Simulation summary

Within r2SCAN, Rb2FeO3 [C2/c, #15] is found to have a maximum on-site magnetic moment of 2.88 μB, a saturation magnetic polarisation Js of 0.00 T and a ferromagnetic stabilization energy relative to the lowest competing magnetic order of -108 meV per magnetic atom.
KAs4O6(N3) [P6/mmm, #191] was studied in r2SCAN+rVV10, where its ρ_calc equals 3.62 g/cc, its energy relative to competing phases equals 93 meV/atom and its cohesion energy equals 4.21 eV atom⁻¹.
AcTeF [P-6m2, #187] was studied in r2SCAN+rVV10, where its ρ_calc equals 7.86 g/cc and its cohesion energy equals 5.58 eV atom⁻¹.
RbAuCl3 [C2/m] was studied in r2SCAN+rVV10, where its cell volume per atom equals 29 Å^3/atom.
Within r2SCAN, Gd2Mg3Ru [P4/mmm, #123] is found to have a cell volume per atom of 24 Å^3/atom.
Within r2SCAN, a (0 0 1)-oriented NbReOs2 surface [Cmcm, #63] is found to have a surface energy per unit area of 2.6 J/m^2.
Within r2SCAN, KHf2Se6 [Immm, #71] is found to have a ρ_calc of 6.51 g/cc, an energy relative to competing phases of 5 meV/atom, a cohesion energy of 4.49 eV atom⁻¹ and a density of states at the Fermi energy of 0.07 per eV per atom.
RbBaCrF5 [I4/mmm, #139] was studied in r2SCAN+U+rVV10, where its cell volume per atom equals 17 Å^3/atom.
Mg7Si2O8(OH)6 phase A was studied in r2SCAN, where its cell volume per atom equals 9 Å^3/atom. Measurements on it find a volume of 8.81 Å³/atom (diffraction).
Within r2SCAN, beta-molybdenum digermanide [I4/mmm, #139] is found to have a shear modulus G of 152 GPa and an elastic modulus of 354 GPa.
LaMgZn2 [Fm-3m, #225] was studied in PBE, where its ρ_calc equals 5.46 g/cc, its energy relative to competing phases equals -49 meV/atom, its cohesion energy equals 2.32 eV atom⁻¹ and its density of states at the Fermi energy equals 0.45 per eV per atom.
Within r2SCAN, BaIr2Zn3 [P6/mmm] is found to have an enthalpy of formation of -0.2 eV atom⁻¹.
KMn3O6 [Cm, #8] was studied in r2SCAN+U, where its magnetic moment equals 0.0 μB/atom.
CuMoI4 [Pmc2_1, #26] was studied in r2SCAN+rVV10, where its magnetic moment equals 0.0 μB/atom.
Ni2Cr2O7 [P-31m, #162] was studied in r2SCAN+rVV10, where its magnetic moment equals 0.0 μB/atom.
Na2PdO2 [Immm] was studied in r2SCAN, where its magnetic moment equals 0.0 μB/atom.
Hg3PI3 [Pm, #6] was studied in r2SCAN+rVV10, where its magnetic moment equals 0.0 μB/atom.
CoWI5 [C2/m, #12] was studied in r2SCAN+U+rVV10, where its maximum on-site magnetic moment equals 2.59 μB and its saturation magnetic polarisation Js equals 0.00 T.
Within r2SCAN+rVV10, CsBeVS4 [I-4, #82] is found to have a shear modulus G of 13.7 GPa and an elastic modulus of 33.7 GPa.
Within spin-polarised G0W0 from r2SCAN (with PBE+U's spin-orbit coupling added), ZnVF4 [I41md] (start: r²SCAN) is found to have a fundamental gap from one-shot GW on top of r2SCAN with SOC included of 3.68 eV, a CBM spin splitting (G0W0+SOC, r²SCAN starting point) of 0.00 eV and an onset of unoccupied d states measured from the conduction band bottom (G0W0+SOC, r2SCAN starting point) of 2.66 eV.
FeNi3Be3Si [R3, #146] was studied in PBEsol, where its enthalpy of formation equals -0.4 eV atom⁻¹.
CuZnO2 [P4_2/mmc, #131] was studied in r2SCAN, where its ρ_calc equals 5.87 g/cc and its energy relative to competing phases equals 48 meV/atom.
Within r2SCAN+D4, hypochlorous acid (HClO) [P2_12_12_1, #19] is found to have an enthalpy of formation of -0.4 eV atom⁻¹.
vanadium dioxide(B) [C2/m, #12] (j: 0.3, double counting: fixed, kelvin: 600) was studied in PBEsol+DMFT at 600 K with J = 0.3 eV and a fixed double counting, where its magnetic-ion PDOS normalized to the total DOS at the poorer DMFT gap edge (0 when the gap is absent or determined by a wide band) equals 0.0 %.